Simulation summary

[AM05] α-elemental iron, parallel magnetic moments: volume = 10.8 Å³ per atom [measured: Fe (Im-3m): volume = 11.73 Å³/atom (diffraction)]
[MACE-MPA-0 (machine-learned potential)] AuPbBi (Fddd, No. 70): volume = 26.9 Å³ per atom
[MACE-MPA-0 (machine-learned potential)] HfNbCS (P-3m1, No. 164): volume = 14.3 Å³ per atom
[SevenNet-l3i5 (machine-learned potential)] MoWIr6Ge8 (R3, No. 146), under an applied pressure of 4 GPa: volume = 14.8 Å³ per atom
[DFT (PBEsol)] Sn7Si4C3 (R3m, No. 160): volume = 21.3 Å³ per atom
[DFT (PBEsol)] Pb2Cd2HgSe5 (Cm): volume = 31.5 Å³ per atom
[HSE06 hybrid DFT] La6Zn4CdSi (Cmmm): volume = 27.3 Å³ per atom
[BEEF-vdW] LaCoSn6 (P4/mmm, No. 123): volume = 27.5 Å³ per atom
[r2SCAN meta-GGA] MoCoGe (Pnma): volume = 13.2 Å³ per atom
[rev-vdW-DF2] SbAs3Se6 (P21/m, No. 11): volume = 25.3 Å³ per atom
[r2SCAN+D3(BJ)-ATM] C24H16S2 (P21/c, No. 14), under an applied pressure of 2 GPa: volume = 8.7 Å³ per atom [measured: C24H16S2 (P21/c) at ambient pressure: volume = 10.14 Å³/atom (293 K, diffraction)]
[r2SCAN meta-GGA] Ta5WSi8 (Amm2, No. 38): volume = 14.9 Å³ per atom